| compound | space group | case | theory | remark | result | lab value |
|---|---|---|---|---|---|---|
| NbVRu2 | P4/mmm | - | DFT-PBEsol | - | volume 14.3 Å^3/atom | - |
| RbCrCl3 | C2/c | neutral hydrogen in an interstitial position, 40-atom host supercell | r2SCAN+rVV10 | not the ground state | M_tot per cell 31 μ_B; maximum local spin moment 3.576 μ_B | - |
| RhCo4 | R-3m | - | PET-OMat-S (machine-learned potential) | - | volume 11.7 Å^3/atom | - |
| Mg3Cd2Zn3O8 | Pm | neutral cadmium vacancy defect (site 2 of 2), 32-atom host supercell | HISS | doubtful | theoretical largest spacing between adjacent energy levels near the Fermi level 1.668 eV | - |
| rock-salt SrO | - | substitutional rubidium impurity at the strontium site, substitution level 1/16 | SOGGA11 | - | substitution energy E_sub 4.80 eV | - |
| Rb3Te2Se | P3 | - | PBEsol+D3(BJ) | doubtful: it includes the strain energy of another functional's geometry | ΔE_mix vs. P-62m RbSe and P-62m RbTe 6.806 meV/atom | - |
| MgLa2Pd2 | P4/mbm | neutral lanthanum vacancy defect, 30-site supercell, all Δμ = 0 relative to the elemental phases | DFT-PBEsol | - | defect formation energy 3.17 eV | - |
| double perovskite La2CoMnO6 | P21/c | (010) face, thickness t = 8.1 Å | DFT-HSE06 | - | average nearest-neighbor distance 1.976 angstrom; vertical distance between the film's topmost and bottommost nuclei 7.508 angstrom; minimum atomic pair distance r_min 1.791 angstrom | - |
| delta-Al3Ni2 | P-3m1 | - | DFT-r2SCAN | - | lattice constant a 4.007 angstrom; unit-cell edge length c 4.861 angstrom; density 4.872 g/cm³; average nearest-neighbor distance 2.420 angstrom; average distance between Ni and its 11 nearest neighbours 2.530 angstrom | a = 4.036, c = 4.9 Å, density = 4.9 g/cm³ |
| Mg2YAu2 | I4/mmm | substitutional silver impurity at the gold site, substitution level 1/10 | MS0 | doubtful: it includes the strain energy of another functional's geometry | substitution energy E_sub 1.10 eV | - |
| Sr2AsCl | R-3m | (11-20) face, thickness t = 4.5 Å | DFT-HSE06 | - | average nearest-neighbor distance 2.888 angstrom; vertical distance between the film's topmost and bottommost nuclei 2.306 angstrom; minimum atomic pair distance r_min 2.870 angstrom | - |
| MoNiB2 | Pnma | neutral antisite nickel on the molybdenum sublattice, 32-atom host supercell | DFT-PBEsol | - | DOS within ~0.4 eV of EF 0.368 states/eV per atom | - |
| Zr4CuC2N | R-3m | - | HISS | - | DOS within ~0.2 eV of EF 0.361 states/eV per atom | - |
| CaMgCu | Pbcm | substitutional indium impurity at the magnesium site, substitution level 1/8 | SCAN+rVV10 | - | DOS within ~0.4 eV of EF 0.483 states/eV per atom | - |
| tetragonal KMnF3 | I4/mcm | - | DFT-r2SCAN | - | lattice constant a 5.873 angstrom; unit-cell edge length c 8.396 angstrom | a = 5.885, c = 8.376 Å (tetragonal, below Tc1, 95 K) |
| La2FeGaC | P4/mmm | - | DFT-r2SCAN | - | polycrystalline shear wave velocity 2.371 km/s; θD from elastic constants 280.1 K | - |
| Cu2Al | Cmcm | (001) surface, 8.5 Å film | DFT-r2SCAN | - | average nearest-neighbor distance 2.524 angstrom; vertical distance between the film's topmost and bottommost nuclei 6.569 angstrom; minimum atomic pair distance r_min 2.510 angstrom | - |
| PdNi4Cu4 | I4/mmm | (001) face, thickness t = 7.1 Å | optPBE-vdW | - | WF 4.99 eV | - |
| PbSn5Se2S4 | C2 | - | mBEEF | - | volume 26.7 Å^3/atom | - |
| Mn6Co5Ga | Cmmm | (010) face, thickness t = 6.0 Å | DFT-PBEsol | doubtful | spin polarization around the Fermi energy 6.28 % | - |
| FePt2 | I41/amd | (001) surface, 5.7 Å film | DFT-PBEsol | - | net magnetization 1.33 μ_B/atom | - |
| SrAuAs | P-6m2 | substitutional copper impurity at the gold site (site 2 of 2), substitution level 1/12 | DFT-r2SCAN | - | lattice constant a 4.462 angstrom; unit-cell edge length c 12.86 angstrom; mean dopant–neighbour distance over the 3 closest atoms 2.452 angstrom; ΔV/V (per-atom volumes) -0.768 % | - |
| Sn2Pt2S3Se5 | P3m1 | substitutional iron impurity at the platinum site (next to 6 Se), substitution level 1/6 | r2SCAN+rVV10 | - | DOS within ~0.4 eV of EF 0.214 states/eV per atom; spin polarization around the Fermi energy -25.65 %; M_tot per cell 1.682 μ_B; maximum local spin moment 1.993 μ_B | - |
| Cd5S3Se2 | C2 | neutral cadmium vacancy defect (site 3 of 3), 30-atom host supercell | r2SCAN+D3(BJ) | doubtful: the moment doesn't fit the electron count, so bands are partly filled on this k-mesh | M_tot per cell 1.778 μ_B; maximum local spin moment 0.336 μ_B | - |
| ScHfIrCo | F-43m | (110) face, thickness t = 4.5 Å | PET-OMat-S (machine-learned potential) | - | surface formation energy 1.58 J/m2 | - |
| IrB | Cmcm | (100) face, thickness t = 8.1 Å | DFT-HSE06 | - | WF 5.00 eV | - |
| Y2CuS2Te2O14 | P-1 | substitutional selenium impurity at the sulfur site, substitution level 1/6 | HISS | doubtful | theoretical largest spacing between adjacent energy levels near the Fermi level 5.186 eV | - |
| Np2Se5 | P42/nmc | neutral selenium vacancy defect (4-fold site), 28-atom host supercell | DFT (LDA) | - | DOS within ~0.4 eV of EF 2.036 states/eV per atom; spin polarization around the Fermi energy 92.83 %; maximum local spin moment 3.385 μ_B | - |
| Ba3LaS4 | P2/c | neutral barium vacancy defect (site 2 of 3), 32-site supercell, all Δμ = 0 relative to the elemental phases | DFT-HSE06 | doubtful: it includes the strain energy of another functional's geometry | defect formation energy 1.90 eV | - |
| MgTiO3 | P-1 | (010) face, thickness t = 9.7 Å | SevenNet-l3i5 (machine-learned potential) | - | surface formation energy 1.00 J/m2 | - |
| Cu5P2 | Ibam | (110) face, thickness t = 10.2 Å | DFT-r2SCAN | - | DOS within ~0.2 eV of EF 0.377 states/eV per atom | - |
| Y5Zr3N8 | R-3m | neutral yttrium vacancy defect (site 1 of 3), 32-atom host supercell | DFT-r2SCAN | - | mean outward relaxation of the nearest neighbours around the defect 0.086 angstrom; max. displacement of host atoms 0.124 angstrom | - |